We ran MACE-MPA-0 (machine-learned potential) on SnSi₄C₂Ge₃ (#8) (ε_biax = +1% in the (001) plane) and found that its atomic volume is 18 Å³ per atom.
When rock-salt HfC (Fm-3m) is calculated with PBEsol, the atomic volume is 12 Å³ per atom.
We ran r2SCAN+rVV10 on TiSnS4 (P-3m1) and found that its atomic volume is 21 Å³ per atom.
Experiment gives MnHg (Pm-3m) a volume of 18.21 Å³/atom (diffraction). When CsCl-type MnHg (Pm-3m) is calculated with SevenNet-l3i5 (machine-learned potential) (remark: not the ground state), the atomic volume is 19 Å³ per atom.